Ga2YN3 (space group I-4m2)
functional: DFT-PBEsol
enthalpy of formation: -0.79 eV atom⁻¹

cubic TaC
functional: DFT-PBE
enthalpy of formation: -0.64 eV atom⁻¹
experiment: formation enthalpy -143.6 kJ/mol (298 K)

TiTaC2 (space group #166)
functional: PET-OMAD-S (machine-learned potential)
enthalpy of formation: -0.88 eV atom⁻¹

L10 NiCu
functional: DFT-PBE
enthalpy of formation: 0.06 eV atom⁻¹

ScGa2InN4 (space group #65)
functional: MACE-MPA-0 (machine-learned potential)
enthalpy of formation: -0.36 eV atom⁻¹

Nb2TaC3 (space group P-3m1)
functional: optB86b-vdW
enthalpy of formation: -0.68 eV atom⁻¹

TiCrC2 (space group #166)
functional: MS2
remark: doubtful: it includes the strain energy of another functional's geometry
enthalpy of formation: -0.29 eV atom⁻¹

TiTaCu2 (space group #47)
functional: DFT-PBEsol
enthalpy of formation: 0.02 eV atom⁻¹

YScN2 (space group P-4m2)
functional: DFT-PBEsol
enthalpy of formation: -1.63 eV atom⁻¹

LaAl6 (space group Pm-3m)
functional: DFT-r2SCAN
enthalpy of formation: 0.48 eV atom⁻¹

NbSiC2 (space group P-4m2)
functional: DFT-PBEsol
enthalpy of formation: 0.08 eV atom⁻¹

AlZrC2 (space group R-3m)
functional: DFT-PBE
enthalpy of formation: -0.09 eV atom⁻¹

SrCu2Sb2 (space group #164)
functional: PET-MAD-S 1.6 (machine-learned potential)
enthalpy of formation: -0.35 eV atom⁻¹

ordered Si0.5Ge0.25Sn0.25 (space group #42)
functional: PET-OMat-S (machine-learned potential)
enthalpy of formation: 0.17 eV atom⁻¹

InAuPdSn (space group #156)
functional: SevenNet-l3i5 (machine-learned potential)
enthalpy of formation: -0.37 eV atom⁻¹

delafossite CuScO2 (space group #166)
functional: DFT-r2SCAN
enthalpy of formation: -2.62 eV atom⁻¹

SnGe4Pb (space group #119)
functional: DFT-r2SCAN
enthalpy of formation: 0.13 eV atom⁻¹

GaAl2P3 (space group P3m1)
functional: DFT-PBEsol
enthalpy of formation: -0.52 eV atom⁻¹

LiGaO2 (space group #141)
functional: DFT (LDA)
remark: doubtful: it includes the strain energy of another functional's geometry
enthalpy of formation: -2.27 eV atom⁻¹

AgCuGe2 (space group #164)
functional: WC
enthalpy of formation: 0.10 eV atom⁻¹

HfWRuC (space group #187)
functional: SCAN
remark: doubtful: it includes the strain energy of another functional's geometry
enthalpy of formation: -0.28 eV atom⁻¹

TaZrC2 (space group P-4m2)
functional: DFT-PBEsol
enthalpy of formation: -0.18 eV atom⁻¹

γ-TiCu (space group P4/nmm)
functional: DFT (LDA)
enthalpy of formation: -0.15 eV atom⁻¹
experiment: formation enthalpy -22.25 kJ/mol (calorimetry)

YRh3Ga (space group Pm-3m)
functional: DFT (LDA)
enthalpy of formation: -0.13 eV atom⁻¹

Li3In2 (space group #166)
functional: SCAN
remark: doubtful: it includes the strain energy of another functional's geometry
enthalpy of formation: -0.45 eV atom⁻¹
experiment: formation enthalpy -130.5 kJ/mol (298 K, solution calorimetry in liquid tin)

ZrWC2 (space group #187)
functional: PW91
enthalpy of formation: -0.45 eV atom⁻¹

TiTa2C3 (space group #164)
functional: DFT-PBE
remark: doubtful: it includes the strain energy of another functional's geometry
enthalpy of formation: -0.76 eV atom⁻¹

GaBPSb (space group P3m1)
functional: DFT-PBEsol
enthalpy of formation: -0.02 eV atom⁻¹

RbN3 (space group #123)
functional: DFT (LDA)
enthalpy of formation: -0.40 eV atom⁻¹
experiment: RbN3 (I4/mcm): formation enthalpy -0.29 kJ/mol

Ta2Si (space group I4/mcm)
functional: DFT-PBEsol
enthalpy of formation: -0.60 eV atom⁻¹
experiment: formation enthalpy -125.6 kJ/mol (298 K)

HfTi2C3 (space group #164)
functional: DFT-PBE
remark: doubtful: it includes the strain energy of another functional's geometry
enthalpy of formation: -0.92 eV atom⁻¹

GeSi5 (space group #119)
functional: DFT-PBEsol
enthalpy of formation: 0.01 eV atom⁻¹